First-principles data

Crystal, Space group, Case, Theory, Remark, Theoretical band gap [eV], experiment
Ge₂AlTaO₆, R3, "2D slab, layer count 1", HSE06, -, 3.92, -
SnSr₂S₃(110) surface, C2/c, 10.8 Å slab, HSE06, -, 2.72, -
ordered ZnS₀.₆Se₀.₄, Imm2, -, r²SCAN, -, 2.27, -
FeSrO₆I(112̄0) surface, P312, 7.8 Å slab, HISS, not the ground state, 1.72, -
AlTlPo₂, I4/mcm, -, PBEsol, doubtful: the gap is so narrow that the bands may be crossed or inverted, 0.03, -
AuMgP(112̄0) surface, P3m1, 4.1 Å slab, r²SCAN, -, 1.17, -
Ga₄Co₅Mn(110) surface, P4/mmm, 4.0 Å slab, HSE06, -, 0.00, -
sodium gallate, -, "film, in (010) orientation,, thickness of about 7 Å, with substitution of the outermost Na by K", HSE06, -, 4.00, -
ordered RhGa₀.₂₅Al₀.₇₅, P4/mmm, -, MS-PBEl, -, 0.00, -
Cs2AuCuSe2, C2/m, -, HSE06, -, 2.50, -
La2Sc3, R-3m, "(11-20) surface, 5.1 Å film", HSE06, -, 0.00, -
AlZnMg₃(110) surface, C2/m, 12.5 Å slab, PBEsol, -, 0.00, -
Ag₂SiS₃, Cmc2₁, -, HSE12s, -, 2.58, -
Nb₃TaC₂N₂(112̄0) surface, P6̄m2, 6.0 Å slab, PBEsol, -, 0.00, -
PdRu₄Ti₅(110) surface, P4/mmm, 8.7 Å slab, HSE06, -, 0.00, -
ruthenium(112̄0) surface, R3̄m, 4.0 Å slab, HSE06, -, 0.00, "bulk Ru (P63/mmc): band gap = 0 eV (a metal, no gap)"
Sn₆InCu₃Au₂(101̄0) surface, P3̄m1, 7.4 Å slab, HSE12, -, 0.00, -
GaInCdSe₂Te₂, C2, -, B3LYP, -, 2.08, -
Cu₂AgNi(112̄0) surface, R3̄m, 6.6 Å slab, r²SCAN, -, 0.00, -
RaBr₄, P1̄, -, HSE06, -, 3.03, -
SnZrS₃Se, Pmn2₁, "2D slab, 5 monolayers", HISS+SOC, -, 0.81, -
Cd₂Cu₉Ca, -, "film, in (100) orientation,, thickness of about 8 Å, with substitution of the outermost Cd by Hg", N12-SX, -, 0.00, -
Rh₂ScSi₂(100) surface, I4/mmm, 3.9 Å slab, HSE06, -, 0.00, -
NiYMg₂(001) surface, Cmcm, 12.3 Å slab, LDA, -, 0.00, -
In₃AlMg₂Te₈, C2, -, sX-LDA, -, 1.07, -
CsPbTlBr6, P312, "(11-20) surface, 15.1 Å film", PBEsol+D3(BJ), -, 1.42, -
CdK₂Cs₂P₂(112̄0) surface, R3̄m, 8.6 Å slab, HSE06, -, 0.87, -
TaSc₄S₂, Cmcm, -, HSE06, -, 0.00, -
Ga₂Zn₂Au₇(010) surface, Imm2, 18.5 Å slab, PBEsol, -, 0.00, -
ZnNiY₂, Fm3̄m, -, r²SCAN, -, 0.00, -
Hg4Mg6S2TeSe7, Pm, -, HSE06, -, 0.61, -
Ag5Al4, I4/mmm, "(110) surface, 12.3 Å film", LDA, -, 0.00, -